First-principles data

Q: What does HSE12s give for the (110) surface of MnAl (Pm-3m) (18.5 Å film)?
A: The magnetic moment per atom is 1.9 μB/atom.

Q: What does GGA-PBEsol give for the (10-10) surface of BaRuV2O8 (P-3m1) (14.3 Å film)?
A: The magnetic moment per atom is 0.2 μB/atom.

Task: estimate the WC result for intermetallic UPt (Cmcm) (remark: doubtful: this method may have relaxed the cell to another structure than the given one).
Answer: magnetic moment per atom 0.4 μB/atom
Experiment gives it a saturation moment per atom of 0.1 μB (CrB type, approximate, magnetization).

Task: estimate the GGA-PBEsol result for intermetallic Mn4CoPd2Ni (I4/mmm).
Answer: magnetic moment per atom 2.3 μB/atom

Q: What does r²SCAN give for a (110) film of CoPt2Cu (about 8 Å thick, with Rh for the outermost Co)?
A: The magnetic moment per atom is 0.6 μB/atom.

Task: estimate the HSE result for the (10-10) surface of intermetallic Ni5Al (P-62m) (7.4 Å slab).
Answer: magnetic moment per atom 0.6 μB/atom

Q: What does r²SCAN give for the (10-10) surface of intermetallic CoPt5 (P-62m) (8.2 Å slab)?
A: The magnetic moment per atom is 0.8 μB/atom.

Q: What does DFT-LDA give for the (11-20) surface of intermetallic Rh3Co4 (R-3m) (6.5 Å slab)?
A: The magnetic moment per atom is 1.2 μB/atom.

Q: What does GGA-PBEsol give for intermetallic VCr7Fe (Fmm2)?
A: The magnetic moment per atom is 0.1 μB/atom.

Q: What does r²SCAN give for the (001) surface of sodium copper fluoride NaCuF3 (Pnma) (10.7 Å slab) (remark: doubtful: two programs disagree under PBEsol)?
A: The magnetic moment per atom is 0.2 μB/atom.

Q: What does r²SCAN give for the (110) surface of intermetallic Mn2CoZn (P4mm) (8.0 Å slab)?
A: The magnetic moment per atom is 1.9 μB/atom.

Task: estimate the r²SCAN result for intermetallic TiMnRuSn (F-43m) (remark: doubtful).
Answer: magnetic moment per atom 0.5 μB/atom

Q: What does HISS give for the (001) surface of lacunar spinel V4GeSe8 (10.0 Å slab)?
A: The magnetic moment per atom is 0.6 μB/atom.

Task: estimate the r²SCAN result for the cobalt boride Co3B (I-42m).
Answer: magnetic moment per atom 1.1 μB/atom
In the lab, Co3B (Pnma) shows a net moment of 0.825 μB/atom (at a low temperature, on a bulk sample).

Task: estimate the mTASK result for the (11-20) surface of intermetallic RuCoNi2 (R-3m) (7.6 Å slab).
Answer: magnetic moment per atom 1.2 μB/atom

Task: estimate the HSE result for a (111) slab of intermetallic CoPt3 (slab thickness of about 11 Å).
Answer: magnetic moment per atom 0.8 μB/atom